Compound & Symmetry & System & Functional & Result & measured \\
\hline
Ti5W2B10C2 & R-3m & - & DFT-r2SCAN & cell volume per atom 8.9 Å³/atom & - \\
MnFe2AlO4(OH)4 & P21 & - & DFT-r2SCAN & cell volume per atom 8.0 Å³/atom & - \\
NaCr3O6 & C2/c & - & DFT-PBE & magnetic moment 0.00 Bohr magnetons per atom & - \\
Sc2Ti2Ru7As6 & Fmmm & - & DFT-r2SCAN & compression modulus 193 GPa & - \\
LuRu2Si2 & I4/mmm & - & DFT-PBE & cell volume per atom 16.4 Å³/atom & volume = 16.06 Å³/atom (diffraction) \\
LiPbLuO4 & Imma & - & DFT-r2SCAN & magnetic moment 0.00 Bohr magnetons per atom & - \\
CuMnF4 & I4/mcm & - & DFT-HSE06 & magnetic moment 0.67 Bohr magnetons per atom & - \\
Sc2Sb & I4/mmm & - & r²SCAN+rVV10 & magnetic moment 0.43 Bohr magnetons per atom & - \\
NdTcB2O8 & P-1 & no spin & r²SCAN+rVV10 & crystal density 3.93 g/cm^3 & - \\
Mn4FeGe3 & P-31m & - & DFT-PBE & magnetic moment 1.62 Bohr magnetons per atom & Mn0.8Fe0.2Ge0.6 (alloy, P63/mcm): saturation moment per atom = 1.312 μB (Sucksmith balance) \\
cubic K2Sn2O3 & - & - & an optimally tuned hybrid (PBE-based, with a spin-orbit correction) & excess of the minimum direct energy gap over Eg as predicted by the optimally tuned hybrid 0.02 eV & - \\
ordered BiI0.5Br0.5 & C2/m & - & HSEsol & magnetic moment 0.00 Bohr magnetons per atom & - \\
MgSeO4 & Cmcm & - & DFT-HSE06 & ΔEf -1.46 eV per atom & MgSeO4 (phase not stated): formation enthalpy = -968.51 kJ/mol, or -1.673 eV/atom (298 K) \\
Cs2TlMnCl6 & R-3m & - & r²SCAN+U & ΔEf -1.73 eV per atom & - \\
AlPO4 & P63mc & - & r²SCAN+U & crystal density 1.93 g/cm^3; ΔE vs. competing phases 24 meV atom⁻¹ & AlPO4 (berlinite, P3121): density = 2.64 g/cm³ (natural crystal) \\
wurtz-kesterite Ag2CdSnS4 & - & - & r²SCAN+rVV10 & crystal density 4.93 g/cm^3; ΔE vs. competing phases 6 meV atom⁻¹; E_coh 3.37 eV per atom & Ag2CdSnS4 (orthorhombic): density = 4.9521 g/cm³ (X-ray density) \\